C2H6N10S2 (P-1), at 1.5 GPa | LDA | calculated VBM–CBM gap 2.1 eV
C32H34N2O2Se2 (No. 2) | rVV10 | calculated VBM–CBM gap 0.6 eV
Ba2HfO4 (No. 139) | B3PW91 | calculated VBM–CBM gap 5.2 eV
Mn2Au4Zn3 (No. 12) | HSE06 | calculated VBM–CBM gap 0.0 eV
Fe4Ti3Si (No. 229), under an applied pressure of 15 GPa | rSCAN | calculated VBM–CBM gap 0.0 eV
BaGaCuS3 (No. 63) | HSE06 | calculated VBM–CBM gap 0.8 eV
Li6Pb4TaNbN8 (No. 5) | HSE06 | calculated VBM–CBM gap 2.3 eV
Cd3Y4Fe2 (No. 10) | PBEsol+DMFT | calculated VBM–CBM gap 0.0 eV
Al3B4N4P3 (No. 160) | r2SCAN+rVV10 | calculated VBM–CBM gap 0.0 eV
C6H4N2O4 (No. 14) | PBEsol+D3 | calculated VBM–CBM gap 2.5 eV
NaGaCl3Br (No. 9) | optB86b-vdW | calculated VBM–CBM gap 3.7 eV
MgCdZn2O4 (No. 160), +3% (11-20) biaxial strain, out-of-plane dimension fixed | LDA | calculated VBM–CBM gap 0.4 eV
Sb5BP6 (No. 12) | PBEsol | calculated VBM–CBM gap 0.0 eV
HfZr2Rh3 (No. 71), (001)-plane biaxial strain: -1.5% | LDA | calculated VBM–CBM gap 0.0 eV
Ga4Al4AsPSb6 (Cm), at 3 GPa | PBEsol | calculated VBM–CBM gap 0.0 eV
Mg2SiO4 (No. 164) | LAK | calculated VBM–CBM gap 5.8 eV [lab value: Mg2SiO4 (forsterite, Pnma): band gap 8.7 eV (300 K, normal-incidence specular reflectance)]
Na2Sc2As2O (No. 139), [001] axis strained uniaxially by +3.6% | HSE06 (remark: doubtful) | calculated VBM–CBM gap 0.3 eV
FeMn2S4 (C2/m) | HSE06 (remark: doubtful: the cell isn't fully relaxed) | calculated VBM–CBM gap 0.0 eV
orthorhombic BaTiO3 | HSE06 | calculated VBM–CBM gap 3.5 eV [lab value: BaTiO3 (P4mm): band gap 3.3 eV (n-type)]
NaLi2CrF6 (No. 148) | HSE06 | calculated VBM–CBM gap 6.0 eV
Cd6SnS3Se4 (No. 8), (001)-plane biaxial strain: +1% | BLYP | calculated VBM–CBM gap 0.0 eV
RhNi7 (Fm-3m), -0.8% biaxial strain in the (001) plane | HSE06 | calculated VBM–CBM gap 0.0 eV
Zr3ReAl3Si2 (P-62m), +1% uniaxial strain along [0001] | HSE06 | calculated VBM–CBM gap 0.0 eV
AuAg2Te2 (No. 12), (010)-plane biaxial strain: +1.2% | HSE06 | calculated VBM–CBM gap 0.0 eV
Zr3TiSb4 (No. 156) | mBEEF | calculated VBM–CBM gap 0.0 eV
CaTi2O4 (Cmcm), +3% shear strain between [100] and [001] | PBEsol | calculated VBM–CBM gap 0.0 eV
Ba2SiSe2S2 (P21/m) | PBEsol | calculated VBM–CBM gap 2.3 eV
La2Cu2PbSn (No. 187), (0001)-plane biaxial strain: +0.8% | PBEsol | calculated VBM–CBM gap 0.0 eV
Hf3Zr2N4 (No. 12), under an applied pressure of 7.5 GPa | MS2 | calculated VBM–CBM gap 0.0 eV
V2CrN (P63/mmc), on the lattice of Ti2CrN | PBEsol | calculated VBM–CBM gap 0.0 eV
γ-GaSe (No. 160), ε = +1.5% along [11-20], all other strain components zero | HSE06+D3 | calculated VBM–CBM gap 1.7 eV [lab value: unstrained GaSe (R3m): band gap 2.0 eV]
In3AlP3As (No. 6), in the unit cell of In3AlP3Sb | PBEsol+D3(BJ) | calculated VBM–CBM gap 0.3 eV